First-principles data

When Rb7Al6Si6 (Fmmm, No. 69) is calculated with r2SCAN+rVV10, the calculated bandgap energy is 0.00 eV.
When SrLaZnTaO6 (P21) is calculated with HSE06, the calculated bandgap energy is 5.72 eV.
We ran r2SCAN on In4GaO6(PO4) (P-1, No. 2) and found that its calculated bandgap energy is 2.31 eV.
We ran r2SCAN on Pd3AuS4 (Pmmm) and found that its calculated bandgap energy is 0.00 eV.
We ran HSE06 on Ba2InAlO5 (I4/mmm) and found that its calculated bandgap energy is 4.15 eV.
When Ba31LaTi7BN32 (P1) is calculated with r2SCANh, the calculated bandgap energy is 1.79 eV.
When Er6PtBr10 (P-1) is calculated with HSE06 (remark: 4f levels left out), the calculated bandgap energy is 1.25 eV.
We ran HSE06 on Dy4TeSe5 (Fdd2, No. 43) (remark: 4f levels left out) and found that its calculated bandgap energy is 1.71 eV.
We ran HSE06 on Rb4MgO3 (P-1, No. 2) and found that its calculated bandgap energy is 2.72 eV.
When Sr3SnO5 (Imma, No. 74) is calculated with r2SCAN, the calculated bandgap energy is 3.60 eV.
When CsIn2Te4 (C2/m) is calculated with HSE06, the calculated bandgap energy is 1.61 eV.
We ran r2SCAN+rVV10 on La4Ga6BrF (R3m, No. 160) and found that its calculated bandgap energy is 0.00 eV.
When Ni10O9 (R-3m) is calculated with r2SCAN, the calculated bandgap energy is 1.49 eV.
When MgHgIn4Se8 (Pm) is calculated with HSE06, the calculated bandgap energy is 0.80 eV.
We ran r2SCAN on Ba6Sr21O26 (I4mm) and found that its calculated bandgap energy is 0.29 eV.
We ran HSE06 on epsilon-indium sulfide and found that its calculated bandgap energy is 1.48 eV. In experiments on In2S3 (I41/amd), the band gap is 2.12 eV (powder, optical characterisation).
We ran r2SCAN on CaHf7S12 (C2, No. 5) and found that its calculated bandgap energy is 0.00 eV.
When K6Bi2O (Amm2, No. 38) is calculated with r2SCAN+rVV10, the calculated bandgap energy is 0.00 eV.
When Y2SiPoO4 (Pbcm, No. 57) is calculated with HSE06, the calculated bandgap energy is 2.37 eV.
When Sn2Ge7Si2 (P4_2/ncm, No. 138) is calculated with HSEsol, the calculated bandgap energy is 1.06 eV.
When Dy5Cr(BO3)6 (P-3, No. 147) is calculated with r2SCAN (remark: 4f levels left out), the calculated bandgap energy is 3.18 eV.
We ran LDA on Lu2Sc4WN8 (C2/m, No. 12) and found that its calculated bandgap energy is 0.16 eV.
When Ni6Hg2Cd2Zn3Al2 (Cmmm) is calculated with r2SCAN, the calculated bandgap energy is 0.00 eV.
When Y8Bi7Te9 (P-4m2, No. 115) is calculated with r2SCAN+rVV10, the calculated bandgap energy is 0.00 eV.
When Ga16Al15Si2As31 (P1, No. 1) is calculated with HSE06, the calculated bandgap energy is 1.83 eV.
We ran HSE06 on PdS2 (P21/c) and found that its calculated bandgap energy is 1.49 eV. As measured, PdS2 (Pbca) has a band gap of 0.8 eV (powder, upper end of quoted experimental range 0.7-0.8 eV).
We ran r2SCAN on BiAlSn6O16 (C2/m, No. 12) and found that its calculated bandgap energy is 0.58 eV.
We ran HSE06 on BPH (Cm) and found that its calculated bandgap energy is 2.88 eV.
We ran HSE06 on LiVO2(OH)2 (P2_1, No. 4) and found that its calculated bandgap energy is 5.33 eV.
When (H3O)2(N2O5)(NO3)2 (C2, No. 5) is calculated with HSE06, the calculated bandgap energy is 5.15 eV.
When OsIrSiP7 (Pc, No. 7) is calculated with r2SCANh, the calculated bandgap energy is 1.55 eV.
We ran r2SCAN on Ba2ScCl7 (P21) and found that its calculated bandgap energy is 4.01 eV.